Computed values

According to PBEsol, the (10-11) surface of MgCu6Zn6 (P6/mmm) (7.6 Å film) has a density of states within about 0.2 eV of the Fermi level of 0.368 states/eV per atom.
At the PBEsol level, SrPtAuSn2 (100) (P4/nmm) (film thickness 7.0 Å) (remark: doubtful) shows a density of states within about 0.2 eV of the Fermi level of 0.540 states/eV per atom.
At the r²SCAN+D3(BJ) level, an ultrathin sheet of Zr2TaTe6 (C2/m) (layer count 1) shows a density of states within about 0.2 eV of the Fermi level of 0.452 states/eV per atom.
According to HSE06, a (100) film of Pt5Ag6 (about 9 Å thick ({211} on the underlying cubic axes), with Pd for the outermost Pt) has a density of states within about 0.2 eV of the Fermi level of 0.347 states/eV per atom.
At the r²SCAN+rVV10 level, the (10-11) surface of Ca4Au2Ge (R-3m) (12.9 Å film) shows a density of states within about 0.2 eV of the Fermi level of 0.411 states/eV per atom.
According to r2SCAN, XA-type Fe2CoSi (110) (film thickness 3.9 Å) has a density of states within about 0.2 eV of the Fermi level of 0.599 states/eV per atom, a spin polarisation near the Fermi level of -38.11 % and a largest spin moment on one atom of 2.995 μB.
At the MS0 level, ZrAsS (100) (Immm) (film thickness 3.6 Å) shows a density of states within about 0.2 eV of the Fermi level of 0.107 states/eV per atom.
At the PBEsol level, DyIr2Si2 (I4/mmm) shows a density of states within about 0.2 eV of the Fermi level of 1.173 states/eV per atom, a spin polarisation near the Fermi level of -72.51 % and a largest spin moment on one atom of 4.708 μB. In experiments on it, the ordered moment is 10 μB (for Dy, neutron diffraction and Mössbauer study).